{"formula": "ordered In0.25Ga0.25Al0.5Sb", "sg": "#25", "xc": "r2SCAN", "remark": "without LO-TO splitting", "maximum zone-center phonon frequency (no LO-TO splitting) [cm⁻¹]": 319}
{"formula": "Gd3WO6Cl3", "sg": "P63/m", "xc": "PBE+U", "magnetic moment [μB/atom]": 1.6}
{"formula": "W2MoTaS8", "sg": "P-6m2", "xc": "r2SCAN", "electronic DOS in a window of about ±0.4 eV centered on the Fermi energy [states/eV per atom]": 0.167}
{"formula": "CdSbInS4", "sg": "#82", "xc": "PBEsol", "atomic volume [Å3/atom]": 26}
{"formula": "HfNbAlC", "sg": "#187", "xc": "PET-MAD-S 1.6 (machine-learned potential)", "atomic volume [Å3/atom]": 15}
{"formula": "Sr2TiRuO6", "sg": "#123", "xc": "LDA", "electronic DOS in a window of about ±0.2 eV centered on the Fermi energy [states/eV per atom]": 0.342}
{"formula": "ordered Si0.5Ge0.5", "sg": "#13", "xc": "PET-OMat-S (machine-learned potential)", "formation energy from the elements [eV/atom]": 0.3}
{"formula": "Ca2PbTiO6", "sg": "#87", "xc": "PBE", "atomic volume [Å3/atom]": 13}
{"formula": "BaCr2Si2O8", "sg": "P-3m1", "xc": "r2SCAN", "highest spin magnetic moment among all atomic sites [Bohr magnetons]": 2.770}
{"formula": "Fe2Co3PtNi6", "sg": "#6", "xc": "EAM (force field)", "lowest optical-branch frequency at the BZ center (negative for an imaginary mode) [cm⁻¹]": 65.28}
{"formula": "FeNiSi2", "sg": "#31", "case": "(001)-plane biaxial strain: -3%", "xc": "PBEsol", "a-axis lattice constant [Å]": 2.841, "b [Å]": 5.139, "c-axis length [Å]": 6.131, "calculated density [g/cm^3]": 6.333, "mean NN distance [Å]": 2.246, "shortest Si–X distance (X in the first shell) [Å]": 2.233}
{"formula": "cubic SrRuO3", "sg": "Pm-3m", "xc": "MS2", "remark": "not the ground state", "theoretical energy band gap [eV]": 0.0, "experiment": "SrRuO3 (phase not stated): band gap 0 eV (metallic, no gap)"}
{"formula": "NbReS4", "case": "atomically thin sheet", "xc": "PBE", "electron affinity [eV]": 4.5}
{"formula": "Mn2PCl", "sg": "P3m1", "case": "no spin", "xc": "RPBE+U", "theoretical energy band gap [eV]": 0.0}
{"formula": "stishovite (silicon dioxide)", "sg": "#136", "case": "under +4.5% shear between [001] and [110]", "xc": "LDA", "hole effective mass (harmonic mean over directions) [mₑ]": 1.228, "strain energy per atom [meV/atom]": 12.18, "shear stress τ [GPa]": 11.15}
{"formula": "ordered AlTe0.25Se0.5S0.25", "sg": "#156", "xc": "r²SCAN+rVV10", "remark": "without LO-TO splitting", "maximum zone-center phonon frequency (no LO-TO splitting) [cm⁻¹]": 462}
{"formula": "β-BaCu2S2", "case": "+1% uniaxial deformation along [100]", "xc": "PBE+D3", "remark": "without LO-TO splitting", "maximum zone-center phonon frequency (no LO-TO splitting) [cm⁻¹]": 289}
{"formula": "MnRuPtCo", "sg": "#99", "xc": "PBEsol", "remark": "not the ground state", "atomic volume [Å3/atom]": 13}
{"formula": "Ba3HfSn2O9", "sg": "#123", "case": "(001)-plane biaxial strain: -2%", "xc": "optB88-vdW", "strain energy per atom [meV/atom]": 11.60, "average in-plane normal stress (+ tensile, − compressive) [GPa]": -6.556}
{"formula": "Li2TaSbO6", "sg": "#148", "xc": "PBE", "Debye temperature ΘD from the average sound velocity [K]": 597.1}
{"formula": "ZrHfO4", "sg": "I-4m2", "case": "+3% biaxial strain in the (001) plane, other dimensions held", "xc": "PBEsol", "electron effective mass [mₑ]": 0.66}
{"formula": "ordered In0.6Al0.4As0.4Sb0.6", "sg": "#44", "case": "uniaxial strain ∥ [001]: -3%, transverse dimensions constant", "xc": "PBE", "remark": "doubtful: the gap is so narrow that the bands may be crossed or inverted", "theoretical energy band gap [eV]": 0.1}
{"formula": "RuCoCu4Al6", "sg": "#10", "case": "under 1.5 GPa", "xc": "PBEsol", "longest center-to-vertex distance in the Al coordination polyhedron [Å]": 3.146, "ΔV/V [%]": -1.099}
{"formula": "Hg3Bi", "sg": "#225", "xc": "PBE", "formation energy from the elements [eV/atom]": 0.1}
{"formula": "Na6Cl5I", "sg": "#65", "xc": "PET-MAD-S 1.6 (machine-learned potential)", "remark": "without LO-TO splitting", "maximum zone-center phonon frequency (no LO-TO splitting) [cm⁻¹]": 254}
{"formula": "Li3FeN2", "sg": "Ibam", "case": "+2.4% uniaxial strain along [010]", "xc": "PBEsol", "a-axis lattice constant [Å]": 4.745, "b [Å]": 9.624, "c-axis length [Å]": 4.605, "calculated density [g/cm^3]": 3.306, "mean NN distance [Å]": 1.984, "shortest N–X distance (X in the first shell) [Å]": 1.894, "experiment": "Li3FeN2 (Ibam): a = 4.872, b = 9.677, c = 4.792 Å (powder, X-ray diffraction, on the paper's own axes)"}
{"formula": "Ge2TaSbTe5", "sg": "#156", "xc": "rev-vdW-DF2", "formation energy from the elements [eV/atom]": 0.0}
{"formula": "BiSbTe3", "case": "atomically thin sheet, biaxial strain ε∥ = +0.5%", "xc": "PBEsol+D3(BJ)", "ionisation energy [eV]": 5.0}
{"formula": "PtPdGeSi", "sg": "#11", "case": "(100)-plane biaxial strain: +0.5%", "xc": "TPSS", "theoretical energy band gap [eV]": 0.0}
{"formula": "ordered Ta1.5Nb1.5Sn", "sg": "#25", "case": "uniaxial strain ∥ [100]: +2%, transverse dimensions constant", "xc": "PET-OMat-S (machine-learned potential)", "strain energy per atom [meV/atom]": 5.613, "uniaxial stress (tension positive) [GPa]": 4.520}
{"formula": "Ta2Mo3Co3", "sg": "Amm2", "case": "at 9 GPa", "xc": "PBE", "electronic DOS in a window of about ±0.2 eV centered on the Fermi energy [states/eV per atom]": 1.210}
{"formula": "ordered BiSbSe1.5Te1.5", "sg": "#6", "case": "(001)-plane biaxial strain: -1.5%", "xc": "PBE+D3(BJ)", "atomic volume [Å3/atom]": 30}